{"compound": "orthorhombic Pd7Se4", "space_group": "P21212", "method": "r2SCAN meta-GGA", "mass density [g cm⁻³]": 9.11, "E_compound − E_competing phases [meV/atom]": -6, "cohesive energy of the solid [eV atom⁻¹]": 3.83, "N(EF) [per eV per atom]": 0.44, "experimental value": "density 9.39 g/cm³ (annealed at 405 C)"}
{"compound": "alpha-Zr2O(PO4)2", "method": "HSE06 hybrid DFT", "calculated energy band gap [eV]": 6.04}
{"compound": "cubic NbIrZn", "space_group": "F-43m", "method": "r2SCAN meta-GGA", "volume per atom [Å³/atom]": 18.1}
{"compound": "cubic SnGe7", "space_group": "P-43m", "system": "(100) face", "method": "r2SCAN meta-GGA", "surface energy σ [J/m^2]": 0.99}
{"compound": "orthorhombic Zr3PbC", "space_group": "Cmcm", "system": "(130) face", "method": "r2SCAN+rVV10", "surface energy σ [J/m^2]": 1.79}
{"compound": "triclinic Cu3Nb2O8", "space_group": "P-1", "method": "r2SCAN+U", "calculated smallest direct band-gap energy Eg,dir [eV]": 1.91, "calculated band gap with SOC [eV]": 1.82, "experimental value": "Cu3Nb2O8 (P-1): band gap 2.5 eV (film, 145 nm, 295 K, UV-vis absorption edge)"}
{"compound": "tetragonal Hf2Au", "space_group": "I4/mmm", "method": "r2SCAN meta-GGA", "net magnetization [Bohr magnetons per atom]": 0.00}
{"compound": "trigonal Zn3MnS4", "space_group": "P3m1", "method": "r2SCAN+rVV10", "formation energy per atom [eV atom⁻¹]": -0.99}
{"compound": "RbGdHgS3", "space_group": "Cmcm", "system": "(110) surface", "method": "r2SCAN+rVV10", "surface energy σ [J/m^2]": 0.53}
{"compound": "double perovskite Sr2LaBiO6", "system": "(001) face", "method": "r2SCAN+rVV10", "surface energy σ [J/m^2]": 1.14}
{"compound": "CaAg8Mg15Ga8Te32", "space_group": "I-4", "system": "(100) surface", "method": "r2SCAN meta-GGA", "surface energy σ [J/m^2]": 0.89}
{"compound": "tetragonal MnRu4Ga3", "space_group": "I4/mmm", "system": "face: (1 0 0)", "method": "a learned potential, on slabs that it relaxed and DFT didn't", "⟨γ⟩_Wulff (MLIP-relaxed slabs, not DFT-relaxed) [J/m^2]": 2.55, "fractional contribution of the dominant facet family to the Wulff surface area, using MLFF-relaxed rather than DFT-relaxed slabs [%]": 43, "flatness of the equilibrium crystal shape from slabs relaxed with a machine-learning potential rather than DFT": 1, "Wulff shape elongation (MLIP-relaxed slabs, no DFT relaxation)": 1, "sphericity of the equilibrium crystal shape from slabs relaxed with a machine-learning potential rather than DFT": 0.96, "proportion of the equilibrium habit covered by {100} faces, based on MLP-relaxed slabs without DFT re-relaxation [%]": 24}
{"compound": "AuGeTe", "space_group": "P213", "method": "r2SCAN+rVV10", "formation energy per atom [eV atom⁻¹]": -0.04}
{"compound": "tetragonal LaIrSi3", "space_group": "I4mm", "method": "r2SCAN meta-GGA", "net magnetization [Bohr magnetons per atom]": 0.00}
{"compound": "cubic Bi3Ga5O12", "space_group": "Ia-3d", "system": "point defect Li_i", "method": "the study of a defect (r2SCAN, against HSE06's band edges)", "defect formation energy for a midgap Fermi level, minimized over the allowed atomic chemical potentials [eV]": 1.88, "energy to form the interstitial from its elemental reservoir at a mid-gap Fermi level [eV]": -0.67}
{"compound": "orthorhombic Li5ScO4", "space_group": "Pbca", "method": "r2SCAN meta-GGA", "G [GPa]": 45, "elastic modulus [GPa]": 111}